First-principles data

1. tantalum metal (Ta) in Im-3m, (001)-plane biaxial strain: -1%: DFT (PBEsol) phonon resistivity ρ_ph perpendicular to c at T = 300 K 12.03 uOhm cm, e-ph resistivity at 300 K (I ∥ c) 12.57 uOhm cm, λ_e-ph 0.936, average distance an electron travels between collisions at 300 K 3.755 nm; vs measured: unstrained Ta (Im-3m): resistivity 13.5 μΩ cm (298 K), resistivity 12.2 μΩ cm (single crystal, 273 K, dc potential probes), electron–phonon coupling constant 0.7 (empirical, from tunnelling and Tc data)
2. HfWSi in P3m1: DFT (PBEsol) (remark: doubtful) phonon resistivity ρ_ph perpendicular to c at T = 300 K 58.10 uOhm cm, e-ph resistivity at 300 K (I ∥ c) 116.6 uOhm cm, λ_e-ph 0.712, average distance an electron travels between collisions at 300 K 3.397 nm
3. NaAlSi in P4/nmm: DFT (PBEsol) (remark: doubtful) phonon resistivity ρ_ph perpendicular to c at T = 300 K 63.68 uOhm cm, e-ph resistivity at 300 K (I ∥ c) 1964 uOhm cm, λ_e-ph 0.312, average distance an electron travels between collisions at 300 K 7.171 nm; vs measured: resistivity 1660 μΩ cm (tetragonal anti-PbFCl type, in the basal plane, 300 K, electrical transport), resistivity 19700 μΩ cm (tetragonal anti-PbFCl type, along c, 300 K, electrical transport)
4. α-zirconium: DFT (PBEsol) phonon resistivity ρ_ph perpendicular to c at T = 300 K 53.97 uOhm cm, e-ph resistivity at 300 K (I ∥ c) 43.94 uOhm cm, average distance an electron travels between collisions at 300 K 3.066 nm; vs measured: resistivity 40 μΩ cm (hcp, 293 K), resistivity 41 μΩ cm (α, hcp, 298 K)